DFT results

ZnCdMg2Se4 (No. 156) by BLYP+D3(BJ) -> theoretical band gap 1.43 eV
cubic tin monotelluride, ε_biax = +1% in the (001) plane by PBEsol -> energy difference ΔE with respect to the unstrained lattice 2.429 meV per atom, average of the two in-plane principal stresses (tension taken as positive) 1.379 GPa
Ga2InAlO6 (No. 146) by MACE-MPA-0 (machine-learned potential) -> ΔH_f -2.18 eV/atom
SiO2 (silicon dioxide) (No. 141) by BLYP+D3(BJ) -> cell volume per atom 8.8 Å³/atom; vs experiment: SiO2 (P3121): volume 12.58 Å³/atom (diffraction)
CsSrI3 (Cm) by HSE06@PBE -> theoretical direct band gap 4.885 eV
Ni6FeMn (No. 123), ε_biax = +1% in the (100) plane by PET-OMat-S (machine-learned potential) -> energy difference ΔE with respect to the unstrained lattice 1.519 meV per atom, average of the two in-plane principal stresses (tension taken as positive) 2.147 GPa
SnIn2Li (No. 225) by r2SCAN -> cell volume per atom 24.9 Å³/atom
WTiSi4 (No. 38) by PW91 (remark: doubtful: it includes the strain energy of another functional's geometry) -> ΔH_f -0.17 eV/atom
Al2Ga4ScYN8 (No. 119) by PET-OMat-S (machine-learned potential) -> ΔH_f -0.90 eV/atom
Ni6Co3FeMn2 (No. 25) by r2SCAN -> net magnetic moment μ 1.64 μB/atom
Rb2FBr (No. 127), under uniaxial strain of +0.5% in the [100] direction by WC -> energy difference ΔE with respect to the unstrained lattice 0.063 meV per atom, uniaxial tensile stress (negative in compression) 0.125 GPa
ordered HgS0.6Se0.4 (No. 160) by Stillinger-Weber (force field) -> cell volume per atom 26.3 Å³/atom
Ge3Si5 (Cm), -0.75% uniaxial strain along [100] by PBEsol -> theoretical direct band gap 0.725 eV
diamond-cubic germanium (No. 227) by r2SCAN (remark: without LO-TO splitting) -> top zone-centre optical mode 295 cm-1; vs experiment: highest zone-centre phonon 300.7 cm⁻¹ (diamond, single crystal, 298 K, Raman scattering)
ordered Hf0.25Zr0.75O2 (No. 38) by PET-MAD-S 1.6+D3(BJ) (machine-learned potential) -> cell volume per atom 11.1 Å³/atom
Cd4Mg3SeTe6 (No. 8) by PET-OMat-S (machine-learned potential) -> ΔH_f -0.67 eV/atom
Th2Si (I4/mcm) by PBEsol -> mean density of states in a window of roughly ±0.2 eV centred on E_F 0.737 states/eV per atom
HfSe2 (hafnium diselenide), ultrathin sheet by HSE06@PBE -> electron affinity χ 4.58 eV
orthorhombic MgGeN2 (Pna21), -2.25% biaxial strain in the (001) plane, other dimensions held by HSE06@PBE -> theoretical band gap 4.26 eV; vs experiment: MgGeN2 (Pna21): band gap 4.28 eV (film, optical transmittance)
ordered Cd0.2Zn0.8Se (No. 119) by mBJ -> theoretical direct band gap 2.397 eV; vs experiment: Cd0.2Zn0.8Se (alloy, zincblende, F-43m): band gap 2.37 eV (film, 300 K, spectroscopic ellipsometry)
ordered Cd0.25Zn0.75Se (No. 215), at the lattice parameters of CdZn3S4 by SevenNet-0 (machine-learned potential) -> bulk modulus B_0 102 GPa
MgTiO3 (magnesium metatitanate) (No. 99), under 10 GPa pressure by SCAN -> cell volume per atom 11.1 Å³/atom; vs experiment: MgTiO3 (R-3) at ambient pressure: volume 10.25 Å³/atom (diffraction)
SnSc2SrO6 (No. 155), under 8 GPa pressure by rigid-ion Morse (force field) -> cell volume per atom 12.2 Å³/atom
ordered Mg0.5Hg0.5Te5 (No. 12), under 2 GPa pressure by PBEsol -> mean density of states in a window of roughly ±0.4 eV centred on E_F 0.362 states/eV per atom